According to DFT (PBE), yttrium nickel borocarbide in I4/mmm (at 15 gigapascals) has a volume of 10 Å³ per atom. According to MACE-MPA-0 (machine-learned potential), Bi₃Na in Pm3̄m has a bulk modulus of 42 GPa. According to DFT (PBE), CrPdO₂ in C2/m (uniaxial strain ∥ [010]: -1.5%) has a longest distance from Cr to its first shell of neighbours of 1.983 Å and a mean transverse strain of 0.361 %. At the PET-OMat-S (machine-learned potential) level, AlGa₂In₃N₆ in P3m1 shows a lowest optical phonon at the zone centre (negative if imaginary) of 56.37 cm⁻¹. According to DFT (LDA), TaBiCa₂O₆ in I4/m (using the Pb₂BiTaO₆ cell parameters) has a mean distance to the nearest neighbour of 2.126 Å and a mean distance from the Ca site to its 8 nearest neighbours of 2.720 Å. According to PET-MAD-S 1.6 (machine-learned potential), K2WAgI6 in Fm-3m has an energy of formation of -0.7 eV per atom. According to DFT (PBEsol), Al₃GaZn₆O₁₂ in Cm (-1% equibiaxial strain in (001)) has a volume of 11 Å³ per atom. At the MACE-MPA-0 (machine-learned potential) level, ZnPbSe₂ in P6̄m2 (remark: doubtful: it includes the strain energy of another functional's geometry) shows an energy of formation of -0.4 eV per atom. At the DFT (PBE) level, La2MnAlO6 in P4/mmm (at 4 GPa) shows a calculated band gap of 0.0 eV. According to PW91, cadmium pyrophosphate in C2/m (remark: doubtful: it includes the strain energy of another functional's geometry) has an energy of formation of -2.0 eV per atom. At the DFT (PBE) level, Sc₂BiLaO₆ in P3̄m1 (remark: doubtful: it includes the strain energy of another functional's geometry) shows an energy of formation of -2.9 eV per atom. At the DFT (PBEsol) level, NaHgCl2 in P4/mmm shows a density of states within about 0.2 eV of the Fermi level of 0.263 states/eV per atom and a mean Fermi velocity of 6.422 10⁵ m/s. According to DFT (PBE), YCuCoP2 in I-4m2 (-4.5% uniaxial strain along [001]) has a mean transverse strain of 1.550 %. At the DFT (LDA) level, lithium hydride in Fm3̄m (uniaxial strain ∥ [111]: -1%) shows a static permittivity of 14. When unstrained LiH (Fm-3m) is measured, the static permittivity is 12.9. According to B3LYP, 3C-silicon carbide (+1% equibiaxial strain in (001)) has a calculated band gap of 2.9 eV. As measured, unstrained SiC (3C, F-43m) has a band gap of 2.2 eV (298 K). According to GFN1-xTB (tight binding), VMo₂WS₈ in Pmm2 (+1.5% equibiaxial strain in (001)) has a volume of 17 Å³ per atom. At the SevenNet-l3i5 (machine-learned potential) level, NiCoGeSi in P2₁ (+1.6% equibiaxial strain in (001)) shows a volume of 12 Å³ per atom. According to DFT (PBE), simple cubic tin (relaxed from Pm-3m) (remark: doubtful) has a density of states within about 0.4 eV of the Fermi level of 0.602 states/eV per atom. At the PET-OMat-S (machine-learned potential) level, Fe3CdSn in R3m (-1.5% biaxial strain in the (0001) plane) shows an energy relative to the unstrained cell of 4.999 meV/atom and a mean in-plane stress, positive in tension of -3.456 GPa. According to DFT (PBEsol), Mo2Co in Fm-3m has a density of states within about 0.2 eV of the Fermi level of 1.252 states/eV per atom and a mean Fermi velocity of 3.437 10⁵ m/s. At the PBEsol+D3 level, K6NCl3 in Fm-3m shows an energy of formation of -1.1 eV per atom. At the PBE+U level, Ba4Co2Cr2O9 in Fmm2 shows a lattice constant a of 8.117 Å, a lattice constant b of 8.281 Å and a lattice constant c of 15.53 Å. At the DFT (PBEsol) level, Li2TaNbO6 in R-3 shows a calculated band gap of 2.9 eV. At the PET-OMat-S+D3(BJ) (machine-learned potential) level, W₂SSe₃ in P3m1 shows a volume of 19 Å³ per atom.